According to optB88-vdW, LiI [Fm-3m] has a formation energy of -1.29 eV/atom. As measured, LiI (Fm-3m) has a formation enthalpy of -64.6 kcal/mol (NaCl type, 298 K).

According to BLYP, monoclinic Cu$_{2}$GeS$_{3}$ has a formation energy of -0.35 eV/atom. Measurements on it find a formation enthalpy of -214 kJ/mol (by electromotive force measurements).

At the SCAN level, orthorhombic CsSmCdSe$_{3}$ [Cmcm, no. 63] shows a formation energy of -1.56 eV/atom.

At the vdW-DF-cx level, Ca4Al6WO16 [I-43m] shows a formation energy of -3.01 eV/atom.